{"formula": "ScAl₄N₅", "sg": "Immm, no. 71", "case": "under biaxial strain of -3.6% in the (001) plane, other dimensions fixed", "xc": "HSE06 hybrid DFT", "589 nm reflectivity [%]": 15.81, "real part of the complex refractive index at 589 nm": 2.320, "imaginary part of the refractive index at 589 nm": 0.000, "real part of the complex refractive index at 193 nm": 2.688, "imaginary part of the refractive index at 193 nm": 0.587, "expt.": "Al0.8Sc0.2N (wurtzite, P63mc): refractive index 2.124 (film, at 1550 nm, in the basal plane, prism coupling)"}
{"formula": "Ba₂YZrO₆", "sg": "C2/m, no. 12", "case": "(010) in-plane biaxial strain of +1.5%", "xc": "DFT (PBEsol)", "589 nm reflectivity [%]": 7.588, "real part of the complex refractive index at 589 nm": 1.758, "imaginary part of the refractive index at 589 nm": 0.055, "real part of the complex refractive index at 193 nm": 2.510, "imaginary part of the refractive index at 193 nm": 1.116}
{"formula": "NiPt3Si8", "sg": "Pm-3m", "case": "+2.4% biaxial strain in the (110) plane", "xc": "DFT (PBEsol)", "589 nm reflectivity [%]": 44.85, "real part of the complex refractive index at 193 nm": 1.980, "imaginary part of the refractive index at 193 nm": 2.360}
{"formula": "Ge₃Si₃C₄", "sg": "Imm2, no. 44", "case": "applied [010]–[100] shear of +2.25%", "xc": "r2SCAN+D3(BJ)", "589 nm reflectivity [%]": 18.54, "real part of the complex refractive index at 589 nm": 2.446, "imaginary part of the refractive index at 589 nm": 0.369, "real part of the complex refractive index at 193 nm": 2.930, "imaginary part of the refractive index at 193 nm": 2.637}